DFT results

Crystal  Symmetry  Case  Functional  Remark  Result  measured
InAl₄GaN₆  P3m1  -  HSE06@PBE  -  theoretical direct gap Eg,dir 2.705 eV  -
spinel LiV₂O₄  -  -  r²SCAN  -  D(E) averaged from about 0.4 eV below to about 0.4 eV above EF 0.335 states/eV per atom; spin polarization around the Fermi energy 93.45 %; largest local spin magnetic moment μ_spin 1.427 μB  -
KO₃Br  R3m  -3% biaxial strain in the (0001) plane  PBE+D3  -  volume per atom 17.2 Å³ per atom  unstrained KO3Br (R3m): volume 16.95 Å³/atom (diffraction)
zinc telluride (ZnTe)  -  -3% biaxial strain in the (110) plane, other dimensions held  bond-order (force field)  -  E_strain 22.62 meV per atom; mean in-plane stress σ∥ (positive = tensile) -4.738 GPa  -
L12 Fe₃Ni  -  +1% uniaxial strain along [001], other dimensions held  GGA-PBE  -  D(E) averaged from about 0.2 eV below to about 0.2 eV above EF 1.292 states/eV per atom; average Fermi velocity 2.793 10⁵ m/s; spin polarization around the Fermi energy -12.20 %; largest local spin magnetic moment μ_spin 2.232 μB  -
Pd3Co3Si2Ge  Pm  +2.25% shear strain between [001] and [010]  optB88-vdW  -  D(E) averaged from about 0.2 eV below to about 0.2 eV above EF 0.801 states/eV per atom; spin polarization around the Fermi energy -42.13 %; largest local spin magnetic moment μ_spin 0.959 μB  -
Ga₂NbSbO₈  Cm  on the lattice of Al2NbSbO8  r2SCAN+D3(BJ)  -  electron band mass 0.49 m₀  -
WSTe  Pm  -2% uniaxial strain along [010]  r2SCAN+D3(BJ)  -  lattice parameter along the a axis 5.928 Å; cell length b 3.265 Å; c 13.69 Å; mass density 8.611 g/cc; mean distance to the closest neighbouring atom 2.530 Å; shortest center-to-vertex distance in the W coordination polyhedron 2.392 Å  -
Ti₅NiGe₃Si₃  Imm2  -  GGA-PBEsol  -  mass density 5.634 g/cc; mean distance to the closest neighbouring atom 2.431 Å; lattice parameter along the a axis 4.773 Å; cell length b 12.10 Å; c 6.125 Å; mean radius of the first coordination shell around the titanium site 2.841 Å  -
Sc2BN3  P-3m1  -  PET-OMat-S (machine-learned potential)  -  volume per atom 9.5 Å³ per atom  -
Zr5AsPTe4  R3m  +2% biaxial strain in the (0001) plane  optB88-vdW  -  theoretical VBM–CBM gap 0.00 eV  -
BaMg₂S₃  Cmcm  -  PET-OMat-S (machine-learned potential)  -  volume per atom 26.9 Å³ per atom  -
CdHgZn₃Te₅  Cm  -  GGA-PBEsol  -  hole effective mass (harmonic mean over directions) 0.118 m₀  -
Co2Ni2As3P  Pmm2  at 5 GPa  GGA-PBEsol  -  maximum distance from Ni to its first-shell neighbors 2.500 Å; ΔV/V0 -2.636 %  -
Be₃MgS₃Se  R3m  -  GGA-PBEsol  -  electron band mass 0.39 m₀  -
LaMnCrGe₂  I4̄m2  -  GGA-PBE  not the ground state  volume per atom 18.9 Å³ per atom  -
t-hafnium dioxide  -  -  WC  -  theoretical VBM–CBM gap 4.55 eV  HfO2 (P21/c): band gap 5.9 eV
LiAuTaCl₆  R3  -  LDA+SOC  -  theoretical VBM–CBM gap 0.00 eV  -
monoclinic GaAlO₃  -  -0.8% uniaxial strain along [100]  PBE+D3(BJ)  -  theoretical direct gap Eg,dir 3.620 eV  GaAlO3 (alloy, R-3c): band gap 6.45 eV (film, XPS energy-loss onset)
Fe₃Ni₃AlSb  Amm2  -1.5% biaxial strain in the (001) plane  GGA-PBE  -  magnetization M 0.78 μB/atom  -
Fe3Pt4Ni5  Pmmm  +2.4% uniaxial strain along [001]  PW91  -  theoretical VBM–CBM gap 0.00 eV  -
HfTi3Si2Ge2  Pm  -3.6% uniaxial strain along [100]  GGA-PBE  -  theoretical VBM–CBM gap 0.00 eV  -
Fe3PtPd4Ni4  Pmm2  +2.25% shear strain between [100] and [010]  EAM (force field)  -  E_strain 1.474 meV per atom; shearing stress 1.657 GPa  -
Ba3ZrTi2O9  P4/mmm  +3% biaxial strain in the (100) plane, other dimensions held  HSE03  -  theoretical direct gap Eg,dir 3.037 eV  -